Simulation summary

Crystal; Symmetry; System; Method; Remark; Result; observed
ordered Si0.75Sn0.25; P-4m2; -0.8% (001) biaxial strain; PBE; -; "strain energy 1.306 meV/atom; average in-plane normal stress (+ tensile, − compressive) -1.048 GPa"; -
CdSnSe2; P-4m2; -; PBEsol; -; V/N 32.5 Å^3/atom; -
ScInAl2O6; R3; -; PBEsol; -; calculated bandgap 3.47 eV; -
ordered W0.5Mo0.5; R-3m; -; RPBE; -; V/N 16.6 Å^3/atom; -
CaCl2-type CaBr2; Pnnm; +1.2% biaxial strain in the (100) plane; PBEsol; -; "maximum first-shell Ca–neighbour separation r_max 2.895 Å; ε_⊥ (normal to the (100) plane) -1.419 %"; -
SnSe2; -; isolated sheet; PET-MAD-S 1.6 (machine-learned potential); -; wavenumber of the lowest-lying optical phonon at the Brillouin zone centre (negative if imaginary) 106.3 1/cm; -
ScNbO4; Cmmm; +2.4% shear strain between [100] and [001]; SCAN; -; "hole eff. mass (directional harmonic avg.) 2.030 m_e; strain energy 2.884 meV/atom; shear stress σ_s 3.253 GPa"; -
TlGaTi2S6; Pmm2; -1.6% (001) biaxial strain; LDA; -; "strain energy 2.807 meV/atom; average in-plane normal stress (+ tensile, − compressive) -1.057 GPa"; -
Er4MnSb2; I4/m; -; PBE; -; "unit cell dimension a 11.58 Å; c-axis length 5.657 Å"; -
AlGaZnO4; R3m; -; PBEsol+D3(BJ); without LO-TO splitting; ω_max(Γ) 748 1/cm; -
GeBi3SbTe7; P3m1; -; r2SCAN; doubtful: it includes the strain energy of another functional's geometry; ΔE_f -0.18 eV per atom; -
FeCo; P-6m2; keeping the FePd lattice; PW91; -; magnetization M 2.32 μ_B/atom; unstrained Fe0.5Co0.5 (Pm-3m): saturation moment per atom 2.42 μB (magnetization)
CdCl2-type NiCl2; R-3m; +2% biaxial strain in the (0001) plane, other dimensions held; LDA (VWN); -; magnetization M 0.67 μ_B/atom; -
SnS2; -; isolated sheet; rSCAN; -; CBM effective mass 0.38 m_e; -
ordered WS0.5Se1.5; P3m1; -; PBE0; -; calculated bandgap 1.96 eV; -
Li2CO3; C2/m; -; PBE; doubtful; hole eff. mass (directional harmonic avg.) 2.551 m_e; -
Ba3Zr2Te7; I4/mmm; -; MACE-MPA-0 (machine-learned potential); -; "elastic constant C44 12.63 GPa; isotropic Poisson ratio (VRH) 0.329; polycrystalline longitudinal elastic wave velocity v_l 3.374 km/s; isotropic aggregate V_S 1.705 km/s; Debye temperature from elastic constants 170.1 K"; -
Mg2CdFeO4; P4/mmm; at p = 5 GPa; PBE; -; "density of states within about 0.2 eV of the Fermi energy 0.379 states/eV per atom; spin polarisation near the Fermi level -70.53 %; maximum site-projected spin moment 2.559 μB"; -
B2NP; P-6m2; -; rev-vdW-DF2; -; "theoretical density 2.240 g/cm3; mean NN distance 1.688 Å; unit cell dimension a 2.923 Å; ⟨d⟩ from the P site to its 3 NNs 1.688 Å"; -
TiNbRu2; P4/mmm; -; PBEsol; -; "(ρλ)_ab 9.106 10⁻¹⁶ Ω m²; product of resistivity and electron mean free path along the c direction 11.93 10⁻¹⁶ Ω m²"; -
antiferrodistortive SrTiO3; -; +1.5% (001) biaxial strain; PET-OMat-S (machine-learned potential); -; wavenumber of the lowest-lying optical phonon at the Brillouin zone centre (negative if imaginary) -197.6 1/cm; -
ZrTi3Si8; Amm2; +1.6% uniaxial strain along [010]; PBEsol; -; "density of states within about 0.4 eV of the Fermi energy 0.297 states/eV per atom; strain energy 2.501 meV/atom; longitudinal stress in uniaxial tension (+) or compression (−) 3.510 GPa"; -
LiFeO2; R3m; -; PBE; not the ground state; "theoretical density 4.059 g/cm3; mean NN distance 2.071 Å; unit cell dimension a 2.951 Å; c-axis length 15.42 Å; ⟨d⟩ from the Fe site to its 6 NNs 2.057 Å"; LiFeO2 (cubic, Fm-3m): density 4.368 g/cm³ (single crystal)
Sr2ScNbO6; I4/m; ε_[100] = -1.5%, uniaxial; WC; -; V/N 12.9 Å^3/atom; -